NiPtPd8Bi2 intermetallic (C2/m, No. 12)
functional: DFT-HSE06
near-Fermi-level density of states (DOS, window half-width ≈ 0.4 eV): 0.508 states/eV per atom
Γ-point frequency of the computational cell's topmost phonon branch: 196.6 1/cm
energy of mixing ΔE_mix (reference states: PtPd4Bi and NiPd4Bi, both in space group C2/m): -0.406 meV atom⁻¹

Fe2 Hf1 Mn2 P4 Zr1 (C222, No. 21)
functional: DFT-PBEsol
longitudinal acoustic velocity (polycrystalline average): 6.838 km/s
polycrystalline shear wave velocity: 3.805 km/s
θ_D from elastic constants: 542.0 K

alpha-PbO
functional: CAM-B3LYP
theoretical smallest direct gap: 5.908 eV
experimental value: smallest direct gap = 2.84 eV (300 K, optical absorption)

RbLaSSe (R3m)
functional: PET-OMat-S (machine-learned potential)
bulk modulus B_0: 33 GPa

B20 PdGa
functional: DFT-PBEsol
isotropic shear modulus μ (Hill approximation): 62.09 GPa
VRH Young's modulus: 164.6 GPa
elastic tensor component C11: 238.2 GPa
elastic tensor component C12: 116.3 GPa
elastic tensor component C44: 62.83 GPa
ν_H: 0.325

cesium gold hydride Cs2AuH5 (I4mm, No. 107)
functional: rSCAN
theoretical band gap E_g: 1.6 eV

Ge1 Si3 Sn6 (R3m, No. 160)
functional: PET-OMAD-S (machine-learned potential)
average volume per atom: 29 Å³ per atom

Ag1 In1 O8 Se2 (C2/m, No. 12)
functional: DFT-PBEsol
E_f: -0.8 eV/atom

strontium gold copper silicide SrAuCuSi2 (I-4m2, No. 119), +1.6% uniaxial strain along [001]
functional: PET-OMAD-S (machine-learned potential)
minimum optical phonon frequency ω_min at the Γ point (imaginary modes negative): 73.19 1/cm

Pd3Se2 (R32)
functional: DFT-r2SCAN
minimum optical phonon frequency ω_min at the Γ point (imaginary modes negative): 116.4 1/cm

barium tin nitride BaSn2N2 (R-3m, No. 166)
functional: rev-vdW-DF2
E_f: -0.2 eV/atom

lanthanum aluminum fluoride LaAlF6 (Fm-3m, No. 225)
functional: SevenNet-l3i5 (machine-learned potential)
bulk modulus B_0: 80 GPa